First-principles data

PBEsol run on Nb3CN2 (Cm) finished: resistivity ρ at 300 K = 20.1 micro-ohm cm
PBEsol run on tetragonal Ta2MoLi (P4/mmm), on the lattice of Ta2MoZn finished: resistivity ρ at 300 K = 24.0 micro-ohm cm
PBEsol run on tetragonal AlMoPt6 (P4/mmm) finished: resistivity ρ at 300 K = 36.6 micro-ohm cm
PBEsol run on tetragonal Mg6AuZn (I4/mmm) finished: resistivity ρ at 300 K = 7.4 micro-ohm cm
PBEsol run on tetragonal Sr5Ga (P4/mmm) (remark: doubtful) finished: resistivity ρ at 300 K = 71.0 micro-ohm cm
PBEsol run on tetragonal Ag2Pt5Cu (I4/mmm) finished: resistivity ρ at 300 K = 7.5 micro-ohm cm
r2SCAN run on Ti2CGe MAX phase, +1.5% biaxial strain in the (10-10) plane finished: resistivity ρ at 300 K = 20.6 micro-ohm cm; vs measured: unstrained Ti2CGe (211 MAX phase, P63/mmc): resistivity 30 μΩ cm (300 K)
PBEsol run on Sc3Ru2Si (P4/mmm) finished: resistivity ρ at 300 K = 8.2 micro-ohm cm
r2SCAN run on HfGe (Cmcm) finished: resistivity ρ at 300 K = 26.7 micro-ohm cm; vs measured: HfGe (Pnma): resistivity 160 μΩ cm (polycrystal, 293 K, four-probe)
PBEsol run on NbVN2 (Imm2) (remark: doubtful) finished: resistivity ρ at 300 K = 27.7 micro-ohm cm
r2SCAN run on rhombohedral CaScTeSe (R3m) finished: resistivity ρ at 300 K = 44.5 micro-ohm cm
r2SCAN run on tetragonal CoAl4 (I4/mmm), +2.25% shear strain between [110] and [001] finished: resistivity ρ at 300 K = 8.1 micro-ohm cm